DFT results

Compound & Symmetry & Case & expt. & Theory & Remark & net magnetization [μB/atom] \\
\hline
cubic Co1 Cu2 & Fm-3m & - & - & DFT-LDA & - & 0.46 \\
Ni5B3O9F & Cm & - & - & PBE+U & - & 0.33 \\
LaMnSi2 & Cmcm & - & net moment = 0.45 μB/atom (extrapolated to infinite field, at 4.2 K, by magnetic measurements, on a polycrystal) & RPBE & - & 0.47 \\
rhombohedral Cu1 Mg4 O5 & R-3m & - & - & r2SCAN meta-GGA & - & 0.10 \\
tetragonal ordered CoGe₀.₅Si₀.₅ & P4/mmm & under 8 GPa pressure & - & DFT-LDA & - & 0.17 \\
rhombohedral Mg3 Mn2 O6 & R-3c & - & - & r2SCAN meta-GGA & - & 0.18 \\
orthorhombic Fe2 Ni3 Ru3 & Pmmm & - & - & DFT (PBE) & - & 0.78 \\
monoclinic Cr3 Mn1 Se4 & P2/m & uniaxial [100] strain of +2.4% & - & DFT (PBE) & - & 0.10 \\
trigonal ordered VSnS₃.₅Se₀.₅ & P3m1 & uniaxial [11-20] strain of +1% & - & PBE+D3(BJ) & - & 0.17 \\
tetragonal Al2 Ir1 Mn1 & P4/mmm & with the lattice vectors of MnNiAl₂ & - & DFT (PBEsol) & - & 0.37 \\
cubic B1 Co3 La1 & Pm-3m & - & - & r2SCAN meta-GGA & - & 0.18 \\
tetragonal Ce1 Co2 La1 Si2 & P4mm & +1% (001) biaxial strain & - & r2SCAN meta-GGA & doubtful & 0.02 \\
hexagonal Cr1 Si1 & P6₃/mmc & moments aligned ferromagnetically & - & DFT (PBE) & - & 0.92 \\
tetragonal Co1 Mn1 O6 Sr2 & P4/mmm & uniaxial [110] strain of -1% & - & DFT (PBEsol) & - & 0.53 \\
hexagonal Cu1 La1 Ni4 & P-6m2 & - & - & DFT (PBE) & doubtful: the run may have ended in a false, metastable or unconverged electronic or spin state & 0.01 \\
HfVS4 & - & sheet & - & DFT (PBEsol) & - & 0.17 \\
L10 FePd & P4/mmm & under 10 GPa pressure & Fe0.5Pd0.5 (alloy, Fm-3m) at ambient pressure: saturation moment per atom = 1.604 μB & DFT (PBEsol) & - & 1.59 \\
tetragonal Ba1 Mn2 O6 Sn1 & P4/mmm & under 6 GPa pressure & - & DFT-LDA & - & 0.57 \\
Heusler MnNi2Sb & Fm-3m & - & saturation moment per atom = 0.8175 μB (low-temperature magnetization) & rSCAN & - & 1.07 \\
rhombohedral Al1 Bi2 Fe1 O6 & R3 & uniaxial [0001] strain of -1.5% & - & DFT (PBE) & not the ground state & 0.50 \\
orthorhombic Fe1 Li1 Lu4 O8 & Cmmm & - & - & r2SCAN meta-GGA & - & 0.00 \\
monoclinic Cr2 F5 & C2/c & AFM, alternating (110) planes & - & DFT (PBE) & - & 0.00 \\
orthorhombic Ag1 Ru1 & Cmmm & under 6 GPa pressure & - & AM05 & doubtful & 0.00 \\
MnWO4 & P2/c & spins alternating (100) planes & - & PBE+U & - & 0.00 \\
L12 Ni₃Fe & - & - & saturation moment per atom = 1.22 μB (single crystal, 300 K, atomically ordered, volume magnetization) & MS2 & - & 1.33 \\
CdMnTe2 & Cm & +2.25% shear strain between [100] and [010] & - & rSCAN & - & 0.00 \\
cubic RbMnF₃ & - & (001) in-plane biaxial strain of -4.5%, no out-of-plane cell relaxation & - & BLYP+U & - & 0.00 \\
monoclinic Na1 O2 V1 & C2/m & (100) in-plane biaxial strain of +2.4%, no out-of-plane cell relaxation & - & r2SCAN+rVV10 & - & 0.00 \\
cubic Fe3 In1 & Pm-3m & - & - & PW91 & - & 1.77 \\
cubic Cr3 Mn4 O12 Sr1 & Im-3 & - & - & r2SCAN meta-GGA & - & 1.20 \\
FeNbTe3 & P21/m & spins ferromagnetic & - & r2SCAN+rVV10 & - & 0.41 \\
cubic ordered Ta₀.₅Nb₀.₅Mn₂ & F-43m & - & - & WC & doubtful & 0.24 \\